Simulation summary

Crystal & Space group & System & Theory & Remark & Result & lab value \\
\hline
Cu15Au4Ge & P4/mmm & - & r2SCAN & - & formation energy -0.02 eV/atom & - \\
Sc36Ru24Zn12C & Fmmm & nonmagnetic calculation & r2SCAN & - & theoretical band gap 0.00 eV & - \\
Fe5In3Ge2 & Cmcm & - & r2SCAN & - & density 8.02 g/cm³; energy above competing phases 103 meV/atom; cohesive energy 3.78 eV/atom; states at Fermi level 0.39 per eV per atom & - \\
CaY2S4 & Pnma & - & r2SCAN+rVV10 & - & volume 23.5 Å³/atom & - \\
erbium pyrosilicate (Er2Si2O7) & P2_1/c & - & r2SCAN & - & volume 12.6 Å³/atom & volume = 12.69 Å³/atom (diffraction) \\
BaYCuS3 & Cmcm & neutral missing Cu atom & r2SCAN & - & change of the net moment by a vacancy 0.00 μB & - \\
Mg2Ge2As3P & C2 & - & HSE06 & - & net magnetic moment 0.00 μB/atom & - \\
As4Te4 & P2_1/c & (100)-oriented surface & r2SCAN+rVV10 & - & surface energy 0.22 J/m2 & - \\
lead molybdenum sulfide (PbMo6S8) & R-3 & - & r2SCAN & the magnetic order is undecided & net magnetic moment 0.10 μB/atom & - \\
Ca2LaSi4 & Immm & - & r2SCAN, Reuss's bound at 300 K & - & Reuss bulk modulus at 300 K by r2SCAN 64.6 GPa & - \\
CuZn2GaTe4 & I-42m & Hg on Ga's site & the study of a defect (r2SCAN, against HSE06's band edges) & - & defect's formation energy in mid-gap, under the growth that favours it -0.04 eV & - \\
chalcopyrite zinc silicon diarsenide & - & - & HSE06 & - & theoretical least direct gap 1.74 eV; theoretical band gap with spin-orbit coupling 1.67 eV & smallest direct gap = 2.12 eV (300 K, reflectance spectra), band gap = 1.7 eV \\